- lanthanum bismuth oxide LaBi$_{5}$O$_{9}$ in Cm: r2SCAN+SOC undoped electrical conductivity over relaxation time at 900 K 0.00049 ×10¹⁸ per Ω m s
- C$_{12}$H$_{21}$N$_{2}$NaS in P$\bar{1}$, hole carriers: HSE06+SOC (remark: The holes are so heavy that they may hop rather than move in bands, which the calculation assumes) peak relaxation-time-normalized power factor at room temperature 2.7 ×10¹⁰ W/(m K² s), peak relaxation-time-normalized power factor at 600 K 1.8 ×10¹⁰ W/(m K² s), peak relaxation-time-normalized power factor at 900 K 1.8 ×10¹⁰ W/(m K² s)
- barium strontium aluminum arsenide Ba$_{2}$SrAl$_{2}$As$_{4}$ in C2/m, at 600 K: r2SCAN+rVV10 phonon thermal conductivity along the a axis 1.0 W/mK, LTC along the b-axis 1.9 W/mK, lattice thermal conductivity κ$_{l}$ in the c direction 0.89 W/mK
- chalcopyrite LiInSe$_{2}$: r2SCAN+rVV10 formation energy -1.03 eV atom⁻¹
- ZnSe in R3m: r²SCAN (remark: signs depend on the cell's orientation) Pockels tensor component r$_{33}$ -2.80 pm/V, Pockels tensor component r$_{13}$ 1.35 pm/V, Pockels tensor component r$_{51}$ 1.34 pm/V, Pockels tensor component r$_{22}$ 0.68 pm/V
- Ba2MgZrS5 in Cmc21: r2SCAN and r2SCAN+rVV10 (remark: signs depend on the cell's orientation) Pockels tensor component r$_{51}$ 2.14 pm/V, Pockels tensor component r$_{13}$ 1.29 pm/V, Pockels tensor component r$_{33}$ 0.78 pm/V, Pockels tensor component r$_{23}$ 0.40 pm/V, Pockels tensor component r$_{42}$ 0.35 pm/V
- Na$_{2}$Li$_{2}$B$_{2}$O$_{5}$ in Cmcm: r²SCAN theoretical VBM–CBM gap 5.12 eV
- zirconium sulfide ZrS$_{3}$ in Cmcm, hole carriers: HSE06+SOC S at carrier concentration 1e+18 cm⁻³ and T = 900 K 765 μV K⁻¹, S at carrier concentration 1e+19 cm⁻³ and T = 900 K 567 μV K⁻¹, S at carrier concentration 1e+20 cm⁻³ and T = 900 K 371 μV K⁻¹, S at carrier concentration 1e+21 cm⁻³ and T = 900 K 187 μV K⁻¹
- calcium iron nitride Ca$_{3}$FeN$_{3}$ in P6$_{3}$/m: r²SCAN centroid of the phonon DOS 302 cm⁻¹, Debye temperature Θ$_{D}$ based on the mean phonon frequency ⟨ω⟩ 579 K, maximum phonon gap 100 cm⁻¹, phonon zero-point energy E$_{ZP}$ 56.1 meV per atom, mass-specific isochoric heat capacity at 298 K 0.659 J/g·K
- Ba$_{3}$Se$_{2}$S in Immm, at 300 K: r2SCAN+rVV10 cubic-to-harmonic force ratio in percent at classical thermal displacements 19, percentage contribution of four-phonon processes to the scattering of heat-carrying phonons 9, percentage of κ$_{lat}$ carried by phonon coherences 2
- silver tantalum fluoride AgTaF$_{6}$ in R$\bar{3}$, hole carriers: HSE06+SOC (remark: The holes are so heavy that they may hop rather than move in bands, which the calculation assumes) S at carrier concentration 1e+18 cm⁻³ and T = 300 K 844 μV K⁻¹, S at carrier concentration 1e+19 cm⁻³ and T = 300 K 646 μV K⁻¹, S at carrier concentration 1e+20 cm⁻³ and T = 300 K 448 μV K⁻¹, S at carrier concentration 1e+21 cm⁻³ and T = 300 K 249 μV K⁻¹
- Cu$_{2}$ZnGeSe$_{4}$ in I$\bar{4}$: r²SCAN phonon cutoff frequency 269 cm⁻¹, highest zone-centre LO frequency 265 cm⁻¹, centroid of the phonon DOS 152 cm⁻¹, Debye temperature Θ$_{D}$ based on the mean phonon frequency ⟨ω⟩ 292 K, maximum phonon gap 20 cm⁻¹, phonon zero-point energy E$_{ZP}$ 28.3 meV per atom; vs expt.: Cu2ZnGeSe4 (I-42m): Debye temperature 260 K (polycrystal, from elastic constants, from ultrasonic pulse-echo speeds of sound)
- strontium scandium oxide SrSc$_{2}$O$_{4}$ in Cmcm: r²SCAN frequency of the strongest IR mode 387 cm⁻¹, highest infrared intensity among the vibrational modes 1860 km/mol, total IR intensity 6994 km/mol, maximum polar LO phonon wavenumber 703 cm⁻¹
- magnesium scandium chromium sulfide Mg$_{2}$ScCr$_{3}$S$_{8}$ in R$\bar{3}$m, at 300 K: r²SCAN phonon frequency at which cumulative κ$_{lat}$ reaches 50% of the total 57 cm⁻¹, phonon frequency at which cumulative κ$_{lat}$ reaches 90% of the total 151 cm⁻¹
- Cu$_{2}$ZnSiSe$_{2}$S$_{2}$ in C2: r²SCAN E_above_hull 10 meV per atom, crystal binding energy relative to isolated atoms 3.69 eV atom⁻¹, D$_{calc}$ 4.73 g cm⁻³
- ε-VO(PO4) in Cc, holes: HSE06+SOC S at carrier concentration 1e+18 cm⁻³ and T = 900 K 818 μV K⁻¹, S at carrier concentration 1e+19 cm⁻³ and T = 900 K 620 μV K⁻¹, S at carrier concentration 1e+20 cm⁻³ and T = 900 K 421 μV K⁻¹, S at carrier concentration 1e+21 cm⁻³ and T = 900 K 223 μV K⁻¹
- barium tin oxide Ba$_{4}$Sn$_{2}$O in P2$_{1}$/m, hole carriers: HSE06+SOC S at carrier concentration 1e+18 cm⁻³ and T = 900 K -23 μV K⁻¹, S at carrier concentration 1e+19 cm⁻³ and T = 900 K -20 μV K⁻¹, S at carrier concentration 1e+20 cm⁻³ and T = 900 K 10 μV K⁻¹, S at carrier concentration 1e+21 cm⁻³ and T = 900 K 32 μV K⁻¹
- copper chromium hafnium sulfide CuCrHfS$_{4}$ in Cm, at 300 K: r²SCAN median velocity of phonons carrying heat along the best-conducting direction 2.0 km s⁻¹, median τ of heat-carrying phonons along the κ$_{max}$ direction 19 ps
- barium gold iodide Ba$_{5}$AuI$_{5}$ in C2/m: r2SCAN+rVV10 barium phonon band centre 73 cm⁻¹, gold phonon band centre 61 cm⁻¹, iodine phonon band centre 62 cm⁻¹
- scandium niobium germanide Sc$_{2}$Nb$_{3}$Ge$_{4}$ in Pnma, Sc 2p XPS peak, reference: scandium, in space group 194: r²SCAN binding energy with respect to E$_{F}$ 398.66 eV, core-electron binding energy shift (ΔCEBE) 0.36 eV, initial-state shift 0.08 eV, final-state contribution to the core-level shift 0.28 eV
- Mg$_{2}$GeI$_{6}$ in P$\bar{3}$1m: r2SCAN+rVV10 mass-specific isochoric heat capacity at 298 K 0.247 J/g·K
- lithium cadmium iodide Li$_{2}$CdI$_{4}$ in I$\bar{4}$: r2SCAN+rVV10 square root of the per-axis mean-square displacement (MSD) of Li at 298 K 0.208 Å, square root of the per-axis mean-square displacement (MSD) of Cd at 298 K 0.184 Å, square root of the per-axis mean-square displacement (MSD) of I at 298 K 0.183 Å
- CuGa$_{3}$P$_{2}$Se$_{2}$ in P$\bar{4}$m2: r²SCAN square root of the per-axis mean-square displacement (MSD) of Cu at 0 K 0.052 Å, square root of the per-axis mean-square displacement (MSD) of Ga at 0 K 0.042 Å, square root of the per-axis mean-square displacement (MSD) of P at 0 K 0.047 Å, square root of the per-axis mean-square displacement (MSD) of Se at 0 K 0.041 Å
- Mo$_{2}$Se$_{3}$S in P$\bar{6}$m2, at 600 K: r2SCAN+rVV10 median mean free path of heat-carrying phonons 65 nm, median group velocity of heat-carrying phonons 3.1 km s⁻¹, median τ$_{ph}$ (heat carriers) 17 ps